DFT results

GGA-PBE gives RbTlBi2O4 [C2] (remark: doubtful) a unit-cell parameter b of 10.11 Å, a lattice parameter c of 5.905 Å and a maximum first-shell bond length around oxygen of 2.312 Å.

r²SCAN predicts that Ge2Si5C5 [Cm] has a unit-cell parameter b of 2.586 Å, a mass per unit volume of 3.467 g/cm^3, a mean nearest-neighbour distance of 1.832 Å, a conventional unit cell angle β of 109.0 ° and a distance from silicon to the closest atom in its first coordination shell of 1.818 Å.

GGA-PBE predicts that V2PBr [Amm2] (at 10 GPa) has a unit-cell parameter b of 3.192 Å and a mass per unit volume of 6.101 g/cm^3.

GGA-PBE predicts that GeSiO4 [Fmmm] (at 6 GPa) has a unit-cell parameter b of 12.71 Å, a lattice parameter c of 13.29 Å and a mass per unit volume of 2.383 g/cm^3.

In the lab, PtSn4 (Ccce) shows a = 6.426, b = 11.381, c = 6.397 Å (diffraction, on the paper's own axes). r²SCAN gives PtSn4 [Ccce] (-1.5% uniaxial strain along [001]) a unit-cell parameter b of 11.53 Å, a mass per unit volume of 9.361 g/cm^3, a mean nearest-neighbour distance of 2.802 Å, a distance from tin to the closest atom in its first coordination shell of 2.802 Å, a maximum first-shell bond length around tin of 2.805 Å and an avg. transverse strain ε_T of 0.462 %.

r2SCAN+rVV10 predicts that HfPtSe4 [C2/m] (+2% biaxial strain in the (100) plane) has a unit-cell parameter b of 3.802 Å, a lattice parameter c of 6.328 Å, a mass per unit volume of 7.820 g/cm^3, a mean nearest-neighbour distance of 2.577 Å, a distance from selenium to the closest atom in its first coordination shell of 2.555 Å and a maximum first-shell bond length around selenium of 2.684 Å.

GGA-PBEsol predicts that CuGa2 [Amm2] (at 1.5 GPa) (remark: doubtful) has a unit-cell parameter b of 2.642 Å and a mass per unit volume of 7.008 g/cm^3.

GGA-PBEsol gives a sheet of ZrMoSe4 (+0.5% uniaxial strain in its plane, at right angles to a shortest lattice vector) a unit-cell parameter b of 6.037 Å.

PBE+D3(BJ) predicts that GaB3N2P2 [Imm2] (remark: doubtful) has a unit-cell parameter b of 14.91 Å.

rev-vdW-DF2 gives AlB2Sb3 [Fmm2] (remark: doubtful) a unit-cell parameter b of 7.335 Å.

As measured, unstrained LiNiO2 (layered, R-3m) has a density of 4.7 g/cm³. GGA-PBEsol gives LiNiO2 (lithium nickel oxide) [C2/m] (+1.5% biaxial strain in the (100) plane) a unit-cell parameter b of 2.814 Å, a lattice parameter c of 5.114 Å and a mass per unit volume of 4.801 g/cm^3.

GGA-PBEsol predicts that LiIrAu [Imma] (-3.6% uniaxial strain along [100]) (remark: doubtful) has a unit-cell parameter b of 5.462 Å.